We ran GGA-PBEsol on Au5Se [#189] and found that its lowest zone-center optical phonon frequency (negative if imaginary) is -59.94 cm-1. When InN [#216] (at p = 5 GPa) is calculated with r²SCAN, the mean atomic volume is 15 Å^3/atom. In the lab, InN (P63mc) at ambient pressure shows a volume of 15.39 Å³/atom (diffraction). When Cu4Pt [#12] is calculated with GGA-PBEsol (remark: doubtful: it relaxed to a cell whose proportions differ from the given one's by over 8%), the Debye temperature derived from elastic moduli is 317.5 K. We ran GGA-PBEsol on ordered HgTe0.5Se0.5 [#115] and found that its maximum phonon frequency at Γ (simulation cell) is 158.9 cm-1 and its formation energy referenced to the F-43m phases of HgTe and HgSe is 11.17 meV/atom. We ran LDA on NaAgCdPbO4 [#82] and found that its electronic density of states near the Fermi level (within about 0.4 eV) is 0.513 states/eV per atom and its formation energy referenced to the I-42m phases of Ag2CdPbO4 and Na2CdPbO4 is -2.263 meV/atom. We ran r2SCAN+rVV10 on TaNb6VSe4 [I4mm] (remark: doubtful: it includes the strain energy of another functional's geometry) and found that its formation energy referenced to the P4mm phases of TaNb3Se2 and Nb3VSe2 is 8.232 meV/atom. When CuBC4N4 [P-43m] is calculated with r2SCAN+D4, the mean atomic volume is 15 Å^3/atom. We ran LDA on MAX-phase Nb2GaC (-0.75% biaxial strain parallel to (0001)) and found that its electronic density of states near the Fermi level (within about 0.2 eV) is 0.430 states/eV per atom. When AgZn2AlTe4 [#121] (at p = 1.5 GPa) is calculated with HSE, the theoretical Eg^dir is 2.108 eV. We ran GGA-PBEsol on AuGaSe2 [I-42m] and found that its mean atomic volume is 26 Å^3/atom. When InS [#160] (-3.6% biaxial strain parallel to (0001)) is calculated with r2SCAN+D3(BJ), the mean atomic volume is 25 Å^3/atom. In the lab, unstrained InS (Pnnm) shows a volume of 23.29 Å³/atom (diffraction). We ran HLE16 on theta-Al2O3 (at p = 1.5 GPa) and found that its theoretical Eg is 5.9 eV. Experiment gives Al2O3 (θ, C2/m) at ambient pressure a band gap of 7.4 eV.